crystal  space group  case  expt.  method  remark  result
SSeSn  C2/m  isolated sheet, 2-layer stack  -  revPBE+D3(BJ)  -  electron affinity 5.11 eV
(100) SeTe₄Zn₅ surface  I4̄  18.9 Å thick film  -  PET-MAD-S 1.6 (machine-learned potential)  -  surface energy 0.64 J/m²
Nb5MoN6  P-6m2  Bi substituting for Nb (site 3 of 3), 20% Bi  -  r2SCAN meta-GGA  -  density of states within about 0.4 eV of the Fermi level 0.422 states/eV per atom
(112̄0) CdHgSeTe surface  P3m1  6.8 Å thick film  -  DFT (PBE)  -  surface energy 0.14 J/m²
β-GaSe  P63/mmc  sheet, 3 layers  bulk GaSe (P63/mmc): smallest direct gap = 1.97 eV (powder, diffuse reflectance)  PBE+D3(BJ)  -  computed smallest direct gap 1.306 eV
AlGa₃P₂Sb₂  Cm  tellurium-on-antimony substitution (Te_Sb) (next to 2 Al and 2 Ga), substituted fraction x = 1/8  -  PBEsol+D3(BJ)  doubtful: it includes the strain energy of another functional's geometry  substitution energy -0.08 eV
AsIn₅P₄  Cm  neutral indium monovacancy (V_In) (site 3 of 5), cell size N_atoms = 30  -  DFT (PBE)  doubtful: the moment doesn't fit the electron count, so bands are partly filled on this k-mesh  net spin moment of the cell 1.305 μB; largest spin moment on one atom 0.227 μB
Cd5STe4  R3m  (11-20) surface, 6.9 Å film  -  DFT (PBE)  -  electron affinity 3.94 eV
(112̄0) AsIn₃Sb₂ surface  P3m1  9.0 Å thick film  -  PET-MAD-S 1.6 (machine-learned potential)  -  surface energy 0.46 J/m²
AsNb₂P₃Ta₂  Cm  -  -  PET-OMAD-S (machine-learned potential)  -  bulk modulus 184 GPa
HfS₂Se₂Sn  P2/m  isolated sheet, 3-layer stack  -  PBE+D3(BJ)  -  mean distance to the nearest neighbour 2.605 Å; height between the outermost atoms 15.30 Å; mean spacing of the layers 6.009 Å
RhSi  P2₁/c  -  -  LDA (VWN)  -  density of states within about 0.4 eV of the Fermi level 0.156 states/eV per atom
Al₅GaP₆  P3m1  neutral aluminum-on-phosphorus antisite defect (Al_P) (site 5 of 6), pure-element reservoirs, 36-atom supercell  -  PET-OMat-S (machine-learned potential)  -  formation energy 3.15 eV
MgGaN  P4/nmm  (100) surface, 7.9 Å film  -  PET-OMat-S (machine-learned potential)  -  surface energy 1.13 J/m²
cubic BaO₃Zr  -  neutral barium monovacancy (V_Ba), pure-element reservoirs, 35-atom supercell  -  SevenNet-0 (machine-learned potential)  -  formation energy 7.77 eV
Ag2CuIn  P3m1  (11-20) surface, 4.5 Å film  -  r2SCAN meta-GGA  -  work function 4.47 eV
CNbW  P4/nmm  -  -  DFT (PBEsol)  -  density of states within about 0.4 eV of the Fermi level 0.498 states/eV per atom
(110) beta-AlCo surface  -  8.0 Å thick film  -  MACE-MPA-0 (machine-learned potential)  -  surface energy 2.10 J/m²
HfGeO4  I41/a  (001) surface, 7.9 Å film  -  DFT (PBEsol)  -  surface energy 1.18 J/m²
AsCaFe₂P  I4mm  neutral phosphorus monovacancy (V_P), pure-element reservoirs, 25-atom supercell  -  PET-OMat-S (machine-learned potential)  -  formation energy 3.85 eV
Cu2ZnSnS4  I-4  Al substituting for Sn, 1 in 4  -  PW91  doubtful: it includes the strain energy of another functional's geometry  substitution energy -1.65 eV
MoSSe  P6̄m2  (0001) biaxial strain, ε_∥ = +2%  MoSSe (P3m1): optical gap = 1.68 eV (film, 1 layer, photoluminescence)  DFT-LDA  -  computed widest gap near the Fermi level 0.409 eV; computed gap between filled and empty levels 0.409 eV
(100) Cu₃Sn surface  Pmmn  8.7 Å thick film  -  r2SCAN meta-GGA  -  density of states within about 0.2 eV of the Fermi level 0.302 states/eV per atom
Be₄S₃Se  P4̄3m  -  -  HSE06 hybrid DFT  doubtful: it includes the strain energy of another functional's geometry  energy of mixing from BeSe and BeS in the F-43m structure 12.84 meV/atom
(001) CoCuTe₄ surface  P2₁/c  6.3 Å thick film  -  DFT (PBE)  -  density of states within about 0.2 eV of the Fermi level 0.601 states/eV per atom
AlGaInO₆Sc  R3  -  -  DFT (PBEsol)  -  shear modulus (Hill average) 89.74 GPa; Young's modulus (Hill average) 234.0 GPa; elastic constant C11 345.4 GPa; elastic constant C12 160.7 GPa; elastic constant C13 120.7 GPa; elastic constant C33 302.9 GPa
(112̄0) Hg₂SeTe surface  R3m  11.2 Å thick film  -  DFT (PBEsol)  -  mean distance to the nearest neighbour 2.662 Å; distance between the film's outermost nuclei 9.645 Å; shortest distance between two atoms 2.591 Å
Ir₃Rh  I4/mmm  neutral rhodium-on-iridium antisite defect (Rh_Ir) (site 1 of 2), Rh-rich limit, 32-atom supercell  -  DFT (PBEsol)  -  formation energy -0.09 eV
Al₂RhRu₃Ti₂  P4/mmm  -  -  r2SCAN+rVV10  -  density of states within about 0.4 eV of the Fermi level 0.370 states/eV per atom
marcasite-type OsP₂  -  -  optical gap = 1.2 eV (at 300 K, by optical reflectance, on a polycrystal)  HSE06 hybrid DFT  -  computed band gap 1.44 eV
AlAsGaN  Pmm2  silicon-on-nitrogen substitution (Si_N), substituted fraction x = 1/8  -  DFT (PBE)  -  lattice constant a 3.648 Å; lattice constant b 3.716 Å; lattice constant c 5.093 Å; mean distance from the doped site to its 4 nearest neighbours 2.493 Å; change in volume per atom 4.328 %
rock-salt SnSe  Fm-3m  (110) surface, 8.4 Å film  SnSe (orthorhombic (GeS-type, Pnma)): ionisation energy = 4.92 eV ((100) face, XPS secondary cut-off)  SCAN  -  ionization potential 4.68 eV